trigonal Te: theory against experiment

### Transverse speed of sound
| source | value | notes |
|---|---|---|
| DFT (PBEsol) | 1.885 km/s | calculated |
| DFT (r2SCAN) | 1.389 km/s | calculated |
| AM05 | 1.866 km/s | calculated |
| DFT (PBE) | 1.561 km/s | calculated |
| SevenNet-l3i5 (machine-learned potential) | 1.016 km/s | calculated |
| RPBE+D3 | 1.626 km/s | calculated |
| r²SCAN+rVV10 | 1.6 km/s | calculated |
| PBE+D4 | 1.943 km/s | calculated |
| r²SCAN+D3(BJ) | 1.585 km/s | calculated |
| PBE+SOC | 1.52 km/s | calculated |
| PET-OMat-S (machine-learned potential) | 1.385 km/s | calculated |
| PET-OMat-S+D3(BJ) (machine-learned potential) | 1.385 km/s | calculated |
| DFT-LDA | 1.95 km/s | calculated |
| MS2 | 1.726 km/s | calculated |
| measured | 1.41 km/s | polycrystal, 98% dense, ultrasonic pulse-echo |

### Debye temperature
| source | value | notes |
|---|---|---|
| RPBE+D3 | 165.2 K | calculated |
| PBEsol+D4 | 211.5 K | calculated |
| PET-OMat-S (machine-learned potential) | 140.5 K | calculated |
| MS2 | 177.2 K | calculated |
| PET-MAD-S 1.6 (machine-learned potential) | 118.1 K | calculated |
| r²SCAN+D4 | 154.2 K | calculated |
| DFT (PBEsol) | 195.9 K | calculated |
| PBE+D3 | 184.9 K | calculated |
| PET-MAD-S 1.6+D3(BJ) (machine-learned potential) | 126.7 K | calculated |
| DFT (PBE) | 157.1 K | calculated |
| DFT (r2SCAN) | 138.5 K | calculated |
| r²SCAN+D3(BJ)-ATM | 156.5 K | calculated |
| DFT-LDA | 202.6 K | calculated |
| PBE+SOC | 152.5 K | calculated |
| measured | 153 K | low temperature limit |

### Electronic dielectric constant
| source | value | notes |
|---|---|---|
| r²SCAN+rVV10 and r²SCAN | 32.78 | calculated |
| r²SCAN+rVV10 shifted to the HSE06 gap | 28.9 | calculated |
| r²SCAN and r²SCAN+rVV10 | 32.8 | calculated |
| DFT (r2SCAN) | 32.8 | calculated |
| hybrid DFT (HSE06) | 26 | calculated |
| measured | 39 | trigonal, along c |
| measured | 23 | in the basal plane |
| measured | 22.9 | trigonal, in the basal plane |

### Electron mass
| source | value | notes |
|---|---|---|
| r²SCAN+D3(BJ)-ATM | 0.074 m_e | calculated |
| r²SCAN+rVV10 | 0.087 m_e | calculated |
| DFT (r2SCAN) | 0.096 m_e | calculated |
| DFT (PBE) | 0.073 m_e | calculated |
| measured | 0.08 m_e | density-of-states |

### Density
| source | value | notes |
|---|---|---|
| r²SCAN+rVV10 | 6.19 g/cm³ | calculated |
| r²SCAN+D4 | 6.08 g/cm³ | calculated |
| r²SCAN+D3(BJ) | 6.141 g/cm³ | calculated |
| DFT (PBE) | 6.056 g/cm³ | calculated |
| DFT (PBEsol) | 6.616 g/cm³ | calculated |
| DFT-LDA | 6.743 g/cm³ | calculated |
| PBE+D3(BJ) | 6.614 g/cm³ | calculated |
| measured | 6.24 g/cm³ | hexagonal-rhombohedral, metallic |
| measured | 6.25 g/cm³ | hexagonal-rhombohedral |
| measured | 6.2 g/cm³ | trigonal |
| measured | 6.232 g/cm³ | 298 K |

### Shear modulus
| source | value | notes |
|---|---|---|
| DFT (PBEsol) | 23.51 GPa | calculated |
| r²SCAN+D4 | 14.23 GPa | calculated |
| PET-OMat-S+D3(BJ) (machine-learned potential) | 12.36 GPa | calculated |
| MS2 | 19.3 GPa | calculated |
| optB88-vdW | 17.01 GPa | calculated |
| DFT-LDA | 25.05 GPa | calculated |
| DFT (PBE) | 14.75 GPa | calculated |
| r²SCAN+D3(BJ)-ATM | 14.67 GPa | calculated |
| AM05 | 22.89 GPa | calculated |
| PBE+D4 | 24.52 GPa | calculated |
| PET-OMat-S (machine-learned potential) | 11.56 GPa | calculated |
| DFT (r2SCAN) | 11.36 GPa | calculated |
| PBE+D3(BJ) | 23.9 GPa | calculated |
| PBE+SOC | 13.85 GPa | calculated |
| measured | 15.7 GPa | A8 |
| measured | 16 GPa | trigonal |
| measured | 16.7 GPa | polycrystal, 298 K |

### Highest zone-center phonon (calculated without LO-TO splitting)
| source | value | notes |
|---|---|---|
| revPBE | 132.7 cm⁻¹ | calculated |
| PW91 | 126.6 cm⁻¹ | calculated |
| DFT (PBE) | 129.7 cm⁻¹ | calculated |
| PBE+SOC | 125.7 cm⁻¹ | calculated |
| r²SCAN+rVV10+SOC | 134.3 cm⁻¹ | calculated |
| PET-MAD-S 1.6 (machine-learned potential) | 137.8 cm⁻¹ | calculated |
| PBE+D3+SOC | 128.6 cm⁻¹ | calculated |
| PBE+D3 | 127.5 cm⁻¹ | calculated |
| DFT (r2SCAN) | 142.2 cm⁻¹ | calculated |
| PBE+D3(BJ)+SOC | 124.6 cm⁻¹ | calculated |
| DFT (PBEsol) | 125.6 cm⁻¹ | calculated |
| SCAN | 130.9 cm⁻¹ | calculated |
| vdW-DF-C09 | 116 cm⁻¹ | calculated |
| DFT-LDA | 124.6 cm⁻¹ | calculated |
| measured | 140 cm⁻¹ | trigonal, 300 K, Raman scattering |
| measured | 141 cm⁻¹ | Raman at room temperature |

### Static dielectric constant
| source | value | notes |
|---|---|---|
| DFT (r2SCAN) | 43.3 | calculated |
| r²SCAN and r²SCAN+rVV10 | 43.3 | calculated |
| measured | 35 | approximate |
| measured | 39.5 | trigonal |

### C44
| source | value | notes |
|---|---|---|
| r²SCAN+rVV10 | 32.53 GPa | calculated |
| PBE+D3(BJ) | 47.22 GPa | calculated |
| DFT (r2SCAN) | 24.13 GPa | calculated |
| AM05 | 44.83 GPa | calculated |
| DFT (PBEsol) | 45.66 GPa | calculated |
| PET-MAD-S 1.6+D3(BJ) (machine-learned potential) | 27.71 GPa | calculated |
| PBE+D4 | 49.04 GPa | calculated |
| SevenNet-l3i5 (machine-learned potential) | 14.54 GPa | calculated |
| DFT-LDA | 49.14 GPa | calculated |
| PBEsol+D4 | 54.73 GPa | calculated |
| PET-OMat-S+D3(BJ) (machine-learned potential) | 36.41 GPa | calculated |
| DFT (PBE) | 29.55 GPa | calculated |
| MS2 | 37.97 GPa | calculated |
| PBE+SOC | 26.97 GPa | calculated |
| measured | 31.4 GPa | trigonal, single crystal |
| measured | 30.94 GPa | trigonal, single crystal, 298 K |

### Lattice thermal conductivity at 300 K
| source | value | notes |
|---|---|---|
| r²SCAN+rVV10 | 1.6 W/(m K) | calculated |
| Boltzmann equation in r²SCAN+rVV10 | 1.62 W/(m K) | calculated |
| measured | 0.03 W/(cm K), or 3 W/(m K) | thermal conductivity, hexagonal, 300 K |